When half-Heusler MgNiBi is calculated with r2SCAN, the density of states within about 0.2 eV of the Fermi level is 0.475 states/eV per atom and the mean Fermi velocity is 6.911 10⁵ m/s. We ran PBEsol on Bi2 In5 P3 [I-4m2] (fixed In<sub>5</sub>P<sub>3</sub>Sb<sub>2</sub> cell) and found that its elastic constant C44 is 18.37 GPa, its Poisson's ratio (Hill average) is 0.359, its longitudinal speed of sound in a polycrystal is 3.692 km/s, its transverse speed of sound in a polycrystal is 1.729 km/s and its elastic Debye temperature is 189.0 K. When NiAs-type molybdenum mononitride (uniaxial [1-100] strain of -3%) is calculated with PBE, the mean transverse strain is 0.744 %. When L11 NiCu [R-3m] (4 GPa) is calculated with r2SCAN+rVV10, the density of states at the Fermi level is 0.728 states/eV per atom and the mean Fermi velocity is 4.161 10⁵ m/s. We ran PET-MAD-S 1.6 (machine-learned potential) on ordered Mg<sub>0.4</sub>Zn<sub>0.6</sub>S<sub>0.8</sub>Se<sub>0.2</sub> [R3m] (+1.5% equibiaxial strain in (0001)) and found that its energy relative to the unstrained cell is 3.627 meV/atom and its mean in-plane stress, positive in tension is 1.770 GPa. When ordered Si<sub>0.5</sub>Ge<sub>0.5</sub> [R-3m] (uniaxial strain ∥ [11-20]: +3%, transverse dimensions constant) is calculated with PBE, the energy relative to the unstrained cell is 8.949 meV/atom and the uniaxial stress, positive in tension is 4.236 GPa. We ran WC on rock-salt LaN [Fm-3m] (+3% shear strain between [110] and [001]) and found that its energy relative to the unstrained cell is 3.599 meV/atom and its shear stress is 2.109 GPa. We ran PBE on ordered HfSn<sub>0.5</sub>Si<sub>0.5</sub>O<sub>4</sub> [Immm] and found that its electron effective mass is 0.37 m_e. When Fe2 Mn1 Ni5 Pt4 [Pmm2] (+2% equibiaxial strain in (100)) is calculated with PBE, the theoretical band gap is 0.00 eV. We ran PBE on frankdicksonite (barium fluoride) (remark: without LO-TO splitting) and found that its highest zone-center phonon is 230 cm-1. Experiment gives it a highest zone-centre phonon of 240.9 cm⁻¹ (fluorite, single crystal, 300 K, Raman spectroscopy). When ordered Ge<sub>0.375</sub>Si<sub>0.625</sub> [Cmm2] (4 GPa) is calculated with PBE, the longest distance from Ge to its first shell of neighbours is 2.427 Å and the change in volume is -4.499 %. We ran HSE06@PBE on SnGe3O8 [Cmmm] and found that its theoretical smallest direct gap is 2.572 eV. We ran PBE on Al4 C4 Ti1 [P-3m1] and found that its lattice constant a is 3.295 Å, its lattice constant c is 21.60 Å, its density is 3.334 g/cm³, its mean distance to the nearest neighbour is 2.017 Å, its shortest distance from Al to its first shell of neighbours is 1.929 Å and its longest distance from Al to its first shell of neighbours is 2.191 Å. When Al8 Co2 Ta1 Ti1 [Imm2] (+1% equibiaxial strain in (001)) is calculated with PBEsol, the density of states within about 0.4 eV of the Fermi level is 0.679 states/eV per atom, the spin polarisation near the Fermi level is 0.73 %, the largest spin moment on one atom is 0.196 μB, the energy relative to the unstrained cell is 2.035 meV/atom and the mean in-plane stress, positive in tension is 2.279 GPa. When Co2 Fe1 Ni1 [P4/mmm] (-1% equibiaxial strain in (100)) is calculated with revTPSS, the magnetic moment is 1.63 μB/atom. We ran GFN1-xTB (tight binding) on Al2 B1 In1 P4 [R3m] and found that its lowest optical phonon at the zone centre (negative if imaginary) is 38.78 cm⁻¹.